First-principles data

1. S (P3₂21, No. 154): HSE06@PBE calculated band gap 2.92 eV [measured: S (orthorhombic, Fddd): band gap = 2.6 eV]
2. ordered Sn₀.₅Si₀.₅O₂ (P3̄m1, No. 164): r2SCAN calculated band gap 2.50 eV
3. B3N2As (P3m1): r2SCAN calculated band gap 0.00 eV
4. Zr2Ir3Pt3B2 (P4mm): PBE calculated band gap 0.00 eV
5. AuGaF₄ (Cmmm, No. 65), keeping the AuAlF₄ lattice: PBE+D3(BJ) calculated band gap 0.23 eV
6. Bi2STe2, sheet: r2SCAN calculated band gap 1.50 eV
7. C54 TiSi2 (Fddd), at 8 GPa: PBE calculated band gap 0.00 eV [measured: TiSi2 (Fddd) at ambient pressure: band gap = 0 eV (a metal, no gap)]
8. ordered Cd₂Ge₀.₅Si₀.₅O₄ (I4̄, No. 82): HSE03 calculated band gap 2.76 eV